Calculated properties

DFT (r2SCAN) run on SnS₂ (tin sulfide), freestanding sheet finished: calculated band gap Eg = 1.97 eV
WC run on SrH₄N₂ (I4₁/amd) finished: calculated band gap Eg = 2.35 eV
HSE03 run on Pt3Ni (R-3m), (11-20) surface, 6.8 Å film finished: calculated band gap Eg = 0.00 eV
CAM-B3LYP run on Zn3Cd3SnGe5As12 (P1) finished: calculated band gap Eg = 2.85 eV
DFT (r2SCAN) run on TaCrAlC (tantalum chromium aluminum carbide), (10-10)-oriented slab, about 8 Å thick (on the ordered crystal's own axes), with Si for the outermost Al finished: calculated band gap Eg = 0.00 eV
HISS run on LaMoN₂ (lanthanum molybdenum nitride) (P4/mmm) finished: calculated band gap Eg = 0.00 eV
hybrid DFT (HSE06) run on Sr2Sn3O8 (C2/m), (110) surface, 5.6 Å film finished: calculated band gap Eg = 3.56 eV
HSE12s run on Hf2TaSSe5 (Cm), sheet, 1 layer finished: calculated band gap Eg = 0.00 eV
HSE03+SOC run on CuAuSeS₃ (P2₁/m), (0 0 1) facet, 15.3 Å film finished: calculated band gap Eg = 1.14 eV
hybrid DFT (HSE06) run on intermetallic Ca₂Ir₂In, (100)-oriented slab, about 10 Å thick (on the ordered crystal's own axes) finished: calculated band gap Eg = 0.00 eV
DFT (r2SCAN) run on Al2GaTe3 (C2/m) finished: calculated band gap Eg = 0.00 eV
hybrid DFT (HSE06) run on SrZn₂As₂ (strontium zinc arsenide), (100)-oriented slab, about 8 Å thick (on the ordered crystal's own axes), with Bi for the outermost As finished: calculated band gap Eg = 0.00 eV
DFT (PBEsol) run on Ba₂CN₂Br₂ (C2/m), (0 1 0) facet, 9.2 Å film finished: calculated band gap Eg = 3.13 eV
hybrid DFT (HSE06) run on Zr2TiCu, (110) film, about 11 Å thick, with Au for the outermost Cu finished: calculated band gap Eg = 0.00 eV
hybrid DFT (HSE06) run on SrGaN (strontium gallium nitride) (P4/nmm), (1 0 0) facet, 9.4 Å film finished: calculated band gap Eg = 0.00 eV
DFT (PBEsol) run on MnGaSi (manganese gallium silicide) (I4/mmm), (1 0 1) facet, 8.7 Å film finished: calculated band gap Eg = 0.00 eV
PBEsol+DMFT run on NiSe (nickel selenide) (R-3m), freestanding sheet, 2 layers finished: calculated band gap Eg = 0.00 eV
HISS+SOC run on InAlS₃ (indium aluminum sulfide) (C2/m) finished: calculated band gap Eg = 2.98 eV
DFT (PBEsol) run on FrPbSb (francium lead antimonide) (C2/m) finished: calculated band gap Eg = 0.00 eV
PBEsol+DMFT run on intermetallic ZrTiSn (P-62m) finished: calculated band gap Eg = 0.00 eV
DFT (r2SCAN) run on Au2CuAg5 (I4/mmm) finished: calculated band gap Eg = 0.00 eV
HSEsol run on ZrPt2Se5Te (Cm), sheet, 1 layer finished: calculated band gap Eg = 1.23 eV
hybrid DFT (HSE06) run on Ni3Cu2Ga (P-3m1), (10-10) surface, 10.3 Å film finished: calculated band gap Eg = 0.00 eV
r²SCAN+D3(BJ) run on WSeS (C2/m) finished: calculated band gap Eg = 1.11 eV; vs measured: WSeS (P3m1): optical gap = 1.84 eV (film, 1 layer, photoluminescence band centre)
r²SCAN+SOC run on intermetallic La₂AgIn₃ (P3m1), (11-20) facet, 7.3 Å film finished: calculated band gap Eg = 0.00 eV
DFT (r2SCAN) run on Gd2O3, (11-20) film, about 7 Å thick, with Ga for the outermost Gd finished: calculated band gap Eg = 2.15 eV
TASK run on intermetallic Ca₅Au₂ (C2/c), (0 0 1) facet, 7.6 Å film finished: calculated band gap Eg = 0.00 eV
hybrid DFT (HSE06) run on intermetallic La₂PdAl₆ (P-3m1) finished: calculated band gap Eg = 0.00 eV
hybrid DFT (HSE06) run on Rb₅Au₃O₂ (rubidium gold oxide) (Pbam), (1 0 0) facet, 14.6 Å film finished: calculated band gap Eg = 1.65 eV
hybrid DFT (HSE06) run on intermetallic Sc₃ZnAl₂ (P4/mmm), (1 0 1) facet, 12.5 Å film finished: calculated band gap Eg = 0.00 eV
DFT (PBEsol) run on Y₃PTe₂, (10-10)-oriented slab, about 11 Å thick (on the ordered crystal's own axes), with S for the outermost Te finished: calculated band gap Eg = 0.00 eV
DFT (LDA) run on Ti2Co3NiSi4 (C222) finished: calculated band gap Eg = 0.00 eV